First-principles data

CAM-B3LYP run on CaAl2As2 (R-3m), +1.8% shear strain between [1-100] and [11-20] finished: computed band gap = 3.3 eV
DFT (PBEsol) run on CuPb2O2Cl2 (I4/mmm, #139) finished: N(E) within ~0.2 eV of E_F = 0.154 states/eV per atom
PET-OMat-S (machine-learned potential) run on Sc4SeTe2 (R-3m, #166), +0.5% isotropic strain within the (11-20) plane finished: energy difference ΔE with respect to the unstrained lattice = 0.471 meV per atom, average in-plane stress (tensile positive) = 0.605 GPa
DFT-LDA run on NaO4Cl (P42/nmc, #137) finished: computed minimum direct energy gap = 4.948 eV
hybrid DFT (HSE06) run on rutile nickel dioxide (remark: doubtful: it includes the strain energy of another functional's geometry) finished: relative energy vs. the P-3m1 polymorph = 145.3 meV per atom
DFT-LDA run on ScAl2GeNO (R-3m) (remark: doubtful: it includes the strain energy of another functional's geometry) finished: ΔE_f = -1.6 eV/atom
PET-OMat-S (machine-learned potential) run on PdAu5Ni4 (Cmmm) finished: ΔE_f = 0.0 eV/atom
hybrid DFT (HSE06) run on Fe3OsTa4 (P4/mmm, #123) (remark: doubtful) finished: V/N = 15 A^3/atom
r²SCAN+D4 run on BaMgIn3 (I-4m2) finished: N(E) within ~0.2 eV of E_F = 0.309 states/eV per atom
SevenNet-l3i5 (machine-learned potential) run on PtCr8 (I4/mmm, #139), at the lattice parameters of V8Pt finished: elastic stiffness c44 = 32.06 GPa, ν (Hill average) = 0.385, speed of sound (longitudinal, polycrystalline) = 4.366 km s⁻¹, polycrystalline shear wave velocity = 1.888 km s⁻¹, elastic Debye temperature θ_D = 264.4 K
DFT (PBEsol) run on CdZn2STe2 (C222) finished: N(E) within ~0.2 eV of E_F = 0.019 states/eV per atom, Voigt–Reuss–Hill shear modulus = 24.37 GPa, VRH-averaged elastic modulus E = 64.31 GPa, ν (Hill average) = 0.320, speed of sound (longitudinal, polycrystalline) = 3.871 km s⁻¹, polycrystalline shear wave velocity = 1.994 km s⁻¹
LAK run on GaPO4 (P6222) finished: computed band gap = 5.1 eV [lab value: GaPO4 (P3121): band gap = 7.1 eV]